DFT results

Formula  Symmetry  System  experimental value  Method  Remark  Result
BFe  P-6m2, no. 187  (11-20) plane strained biaxially by +1.5%  unstrained BFe (Pnma): band gap 0 eV (a metal, no gap)  MS-PBEl  -  calculated band gap 0.00 eV
AgAlTe2  P-4m2, no. 115  -  -  r²SCAN  -  hole mass (harmonic mean over directions) 0.290 m_e
MgTe6Zn5  P3m1, no. 156  +1.6% equibiaxial strain in (10-10), other strain components zero  -  GW (G0W0 from PBEsol)  -  calculated band gap 1.99 eV
ordered Sn0.3Si0.7  R3m, no. 160  -  -  GFN1-xTB (tight binding)  -  lowest optical phonon at the zone centre (negative if imaginary) 27.70 cm⁻¹
Bi2O6SnSr  R3, no. 146  -  -  LDA  -  mean electronic relative permittivity 5.614; long-wavelength refractive index (mean over directions) 2.369; birefringence (extraordinary less ordinary index) -0.087
ordered In0.25Al0.75As0.5Sb0.5  R3m, no. 160  -  -  PBEsol  -  bulk modulus 58 GPa
B2Ba2CaSe6  C2/m, no. 12  -  -  HISS  -  hole mass (harmonic mean over directions) 0.566 m_e; highest zone-centre vibration of the computed cell 776.9 cm⁻¹
CaTiPt2Sn  I-4m2  -  -  PET-MAD-S 1.6 (machine-learned potential)  without LO-TO splitting  highest zone-center phonon 239 cm⁻¹
Ge6SSe4Te  P3m1  -  -  PBEsol  -  shear modulus (Hill average) 30.96 GPa; Young's modulus (Hill average) 76.49 GPa; elastic constant C11 114.9 GPa; elastic constant C12 25.45 GPa; elastic constant C13 29.56 GPa
Cl5FGaTl  P1, no. 1  -  -  HSE06  -  calculated band gap 2.14 eV
OZn  R3m, no. 160  -  OZn (P63mc): volume 11.90 Å³/atom (293 K, diffraction)  r²SCAN  -  volume 11.9 Å³ per atom
IrRhTaZn  Imm2, no. 44  -  -  r²SCAN  -  volume 14.7 Å³ per atom
ordered Mg0.2Hg0.8S0.6Te0.4  I-4m2, no. 119  -  -  r²SCAN  without LO-TO splitting  highest zone-center phonon 292 cm⁻¹
BrCl5Cs2Po  I4mm, no. 107  (100) plane strained biaxially by +3%  -  PBEsol  -  mean electronic relative permittivity 3.251; long-wavelength refractive index (mean over directions) 1.803; lowest optical phonon at the zone centre (negative if imaginary) 13.01 cm⁻¹
MgCuSn  F-43m  -  volume 20.09 Å³/atom (diffraction)  r²SCAN  -  volume 19.7 Å³ per atom
InWZr2  P4/mmm, no. 123  -  -  PBEsol  -  density of states within about 0.2 eV of the Fermi level 0.598 states/eV per atom; mean Fermi velocity 4.083 10⁵ m/s; shear modulus (Hill average) 52.96 GPa; Young's modulus (Hill average) 140.1 GPa; elastic constant C11 213.3 GPa; elastic constant C12 106.0 GPa